Computed values

Compound & Space group & Method & Result & measured \\
\hline
F5Na2Ni & C2/c, No. 15 & r2SCAN+U & heat of formation -2.5 eV atom⁻¹ & - \\
Ir2P3RhTh3 & I41md, No. 109 & r²SCAN & calculated density 11.78 g/cm^3; formation energy ΔEcp relative to the most competing phases 1 meV/atom; cohesive energy (E_coh) 6.71 eV atom⁻¹; DOS(EF) 0.53 per eV per atom & - \\
S3Y2 & Pnma, No. 62 & HSE & calculated Eg (direct) 1.41 eV & S3Y2 (monoclinic, P21/m): band gap 2.58 eV \\
10M martensite GaMnNi2 & C2/m, No. 12 & r²SCAN & volume 12 Å³/atom & - \\
As2Fe2Rb & I4/mmm, No. 139 & r2SCAN+rVV10 & calculated density 5.18 g/cm^3; cohesive energy (E_coh) 3.72 eV atom⁻¹ & - \\
Fe2P-type BaI2 & - & r²SCAN & volume 43 Å³/atom & BaI2 (Pnma): volume 42.18 Å³/atom (diffraction) \\
NaSr3BiO6 & R-3c & r²SCAN & heat of formation -2.3 eV atom⁻¹ & - \\
I2Pd2S & I41/amd, No. 141 & r²SCAN & total magnetic moment per atom 0.0 μB per atom & - \\